Calculations on SnPtS₄ (P2/m, monoclinic) with PBE+D3(BJ) yield an effective mass of electrons of 0.47 m0.
With DFT (PBE), we obtain for a sheet of Sn₄SO₃ (remark: doubtful) a conduction band minimum below the vacuum level of 3.34 eV.
With vdW-DF-cx, we obtain for the (110) face of fcc Al (5.7 Å film) (remark: doubtful) a mean density of states in a window of roughly ±0.2 eV centred on E_F of 0.259 states/eV per atom.
With PBE+D3(BJ), we obtain for Ti3SnSi4S16 (I-4m2) (remark: doubtful) a mean electronic dielectric constant ε_∞ of 6.765.
Calculations on a (0001) film of Ga (about 12 Å thick) with DFT (PBEsol) yield a workfunction of 4.49 eV.
Calculations on the neutral oxygen vacancy (next to 4 Mg and 2 Zn) in Mg₃ZnO₄ (Pm-3m, cubic) (32-atom cell) with hybrid DFT (HSE06) yield a theoretical widest gap in the density of states around E_F of 3.147 eV and a theoretical E_gap (HOMO-LUMO) of 3.147 eV.
Calculations on TaMo (Pm-3m, cubic) with r2SCAN+rVV10 (remark: doubtful) yield a mean density of states in a window of roughly ±0.4 eV centred on E_F of 0.638 states/eV per atom.
Calculations on ZrTiSi₂ (P2₁/m, monoclinic) with PET-MAD-S 1.6 (machine-learned potential) yield a Hill shear modulus of 93.65 GPa and an E_VRH of 227.8 GPa.
With DFT-LDA, we obtain for SnO₂ (P6₃/mmc, hexagonal) a mean atomic volume of 27.2 Å^3/atom. Experimentally, SnO2 (P42/mnm) has a volume of 11.91 Å³/atom (diffraction).
Calculations on In₅Al₃P₃Sb₅ (Pm, monoclinic) with SevenNet-l3i5 (machine-learned potential) yield a Hill shear modulus of 20.03 GPa, an E_VRH of 52.68 GPa, a maximum zone-centre vibrational frequency of the computational cell of 378.7 cm⁻¹, an isotropic Poisson ratio (VRH) of 0.315, a hardness (Vickers, empirical estimate) of 3.025 GPa and a polycrystalline P-wave velocity of 3.981 km/s.
With DFT (PBEsol), we obtain for a sheet of Al₂TeSe (remark: doubtful) a conduction band minimum below the vacuum level of 3.73 eV.
With HSE06@PBE, we obtain for sulfur replacing tellurium (site 3 of 3) in BiSb₃Se₃Te₃ (Cm, monoclinic) (1 in 9) a theoretical widest gap in the density of states around E_F of 0.492 eV and a theoretical E_gap (HOMO-LUMO) of 0.492 eV.